DFT results

formula; symmetry; case; theory; calculated electronic band gap [eV]; measured
orthorhombic BaAg2GeS4(0 0 1) slab; I222; d_slab = 4.0 Å; GLLB-SC; 4.26; bulk BaAg2GeS4 (I-42m): band gap = 2.02 eV (powder, UV-Vis-NIR diffuse reflectance)
NiSi; Pmmn; -; HSE06; 0.00; NiSi (Pnma): band gap = 0 eV (a metal, no gap)
hexagonal Zn4Al3(0001) slab; P6_3/m; d_slab = 6.9 Å; HSE06; 0.00; -
monoclinic Pd8Au2Te(1 1 0) slab; C2/m; d_slab = 3.9 Å; HSE06; 0.00; -
CoAl3; P63/mmc; -; LDA; 0.00; -
cubic CdHfF6(0 0 1) slab; Fm-3m; d_slab = 12.6 Å; HSE06; 7.37; -
Li5ZnCu; C2; -; HSE06; 0.00; -
rhombohedral KBiSeTe(11-20) slab; R3m; d_slab = 8.7 Å; HISS+SOC; 1.73; -
In3Al2P4Sb; R3m; (11-20) surface, 6.2 Å film; PBEsol; 0.31; -
tetragonal Cs2AuH5; I4mm; -; r2SCAN; 1.63; -
KCaBrI2; P21/m; (010) surface, 4.6 Å film; HSE06; 5.21; -
monoclinic CrAlB; P2/m; -; HSE06; 0.00; -